First-principles data

Ni1 Sb1 Sn1(0001) surface (space group R-3m), 7.0 Å thin film by rMS-RPBEl => γ_surf 0.37 J/m²
N8 Sc5 Zr3 (space group R-3m), oxygen substituting for nitrogen (next to 3 Sc and 3 Zr), 1/16 substitution by r²SCAN => a-axis length 6.414 Å, c 15.71 Å, average distance from the dopant site to its 6 nearest neighbors 2.303 Å, volumetric strain based on volume per atom -0.147 %
AsSeCl (space group C2/m), sheet, 3 layers by PBEsol+D3 => cleavage energy E_cl 0.40 J/m²
In3 Sc10 Te3 (space group P-62m), aluminum substituting for indium, 1/6 substitution by r²SCAN => a-axis length 8.417 Å, c 5.996 Å, average distance from the dopant site to its 11 nearest neighbors 3.085 Å, volumetric strain based on volume per atom -0.708 %
Mo2 S1 Se2 Te1 (space group C2/m) by LDA => CBM effective mass 0.71 mₑ
B2 Co2 O5 (space group P-1), iron substituting for cobalt (site 2 of 2), 1/8 substitution by HSE06 => a-axis length 3.198 Å, unit-cell edge length b 6.153 Å, c 9.277 Å, average distance from the dopant site to its 6 nearest neighbors 2.143 Å, volumetric strain based on volume per atom 0.485 %
Br4 Cl2 Rb3 Tl3 (space group Cm) by MS1 (remark: doubtful: it includes the strain energy of another functional's geometry) => formation energy referenced to the P-3m1 phases of Tl3ClBr2 and Rb3ClBr2 -1.851 meV per atom
Ga1 In1 S1 Se2 (space group R3m), free-standing 2D crystal, number of layers: 2 by vdW-DF2 (remark: doubtful) => workfunction 5.16 eV
anatase-type ZrO2 (space group I41/amd), (110) surface, 4.2 Å film by LDA => electron affinity (EA) 2.98 eV [experiment: ZrO2 (phase not stated): electron affinity 2.4 eV]
Ga1 In2 La3(10-10) surface (space group P-3m1), 9.4 Å thin film by r²SCAN => γ_surf 0.89 J/m²
Al2 Na4 Sc2 Se5 Te3 (space group Cm) by r²SCAN => ΔH_f -1.31 eV atom⁻¹
Mo3 S5 Se3 V1 (space group P3m1), neutral selenium vacancy (site 2 of 3), 36-atom supercell by HSE06+D3(BJ) => electronic DOS in a window of about ±0.4 eV centered on the Fermi energy 0.048 states/eV per atom, spin polarisation of the electronic states near the Fermi level 6.86 %, cell spin magnetic moment 3.033 Bohr magnetons, max. atomic spin moment m_s 1.128 Bohr magnetons
Hf1 Nb2 Sn2 Zr1(100) surface (space group I4mm), 6.0 Å thin film by r²SCAN => electronic DOS in a window of about ±0.2 eV centered on the Fermi energy 1.188 states/eV per atom
Cu1 Ga1 Mn1(11-20) surface (space group P6_3/mmc), 8.2 Å thin film by LDA (remark: doubtful: it includes the strain energy of another functional's geometry) => γ_surf 1.91 J/m²
Hf3 S5 Se3 Ti1, neutral selenium vacancy (site 3 of 3) in a sheet, pure-element reservoirs, 36-atom supercell by PET-OMat-S (machine-learned potential) => ΔE_f 2.33 eV
FeSi-type RuSi (space group P2_13), iridium substituting for ruthenium, x_Ir = 25% by MN12-SX (remark: doubtful) => cell spin magnetic moment 1 Bohr magnetons, max. atomic spin moment m_s 0.332 Bohr magnetons
Ba2BiTaO6 (space group R-3), Lu substituting for Ta, 1 in 4 by r²SCAN+rVV10 => theoretical largest E_g near the Fermi energy 2.007 eV, theoretical highest occupied to lowest unoccupied eigenvalue gap 0.000 eV [experiment: Ba2BiTaO6 (R-3): band gap 3.2 eV (film, 40 nm, optical absorption)]
VO2(R), (110) surface plane, 9.6 Å thin film by PBEsol => workfunction 5.33 eV [experiment: VO2 (P21/c): work function 4.81 eV]
CaV2O6 (space group C2/c), (001) surface, 5.6 Å film by HISS => ionization potential 10.16 eV
MnFe3Zn2Al2 (space group Fmmm) by PET-OMat-S (machine-learned potential) (remark: doubtful: it relaxed to a cell whose proportions differ from the given one's by over 8%) => Voigt–Reuss–Hill shear modulus 57.68 GPa, Young's modulus E in the Hill approximation 148.3 GPa, Γ-point frequency of the computational cell's topmost phonon branch 347.5 cm⁻¹, formation energy referenced to the P4/mmm phases of Fe2ZnAl and Mn2ZnAl -5.485 meV per atom, ν_H 0.286, longitudinal wave velocity of the polycrystalline aggregate 5.397 km s⁻¹
Cl6 K2 Mn1 (space group Fm-3m), fluorine substituting for chlorine, 1/24 substitution by r²SCAN => a-axis length 9.644 Å, ⟨d_NN⟩ at the dopant site 1.815 Å, volumetric strain based on volume per atom -0.926 %
K2PdF3Br (space group Amm2) by HSE06 => a-axis length 3.717 Å, unit-cell edge length b 10.06 Å, c 7.927 Å, theoretical density 3.602 g/cm³, mean nearest-neighbor separation 2.251 Å, min. internuclear distance 1.965 Å
Hf2SnS5Se (space group Cm), sheet, 1 layer by HISS => electron affinity (EA) 5.34 eV
Ge1 Ti2 (space group P6_3/mmc) by PBEsol => theoretical band gap E_g 0.00 eV
Au3 Bi1 Ca4 (space group R-3m) by PBEsol => Debye temperature (elastic) 178.7 K
MgYPd4Sn2 (space group R-3m), (10-10) surface, 6.7 Å film by r²SCAN+SOC (remark: doubtful: it includes the strain energy of another functional's geometry) => γ_surf 1.25 J/m²
Br4 Pd1 Tl2 (space group P4/mmm) by HSE06 => theoretical highest occupied to lowest unoccupied eigenvalue gap 1.948 eV
SnSiTe3 (space group P-31m) by r²SCAN+rVV10 => electronic DOS in a window of about ±0.4 eV centered on the Fermi energy 0.332 states/eV per atom
F6 Lu1 Rb3 (space group C2/m), bromine substituting for fluorine (3-fold site), 1/18 substitution by PBEsol => energy of substitution 2.29 eV
Hf2 Pt1 V3 (space group R-3m), zinc substituting for platinum, 1/4 substitution by TM => electronic DOS in a window of about ±0.4 eV centered on the Fermi energy 0.941 states/eV per atom
Au1 Ba1(100) surface (space group Pnma), 16.5 Å thin film by PBEsol => workfunction 2.07 eV
Rh5 V4, (100) surface slab, approx. thickness: 8 Å, orientation: {110} (parent cubic basis) by r²SCAN => workfunction 4.27 eV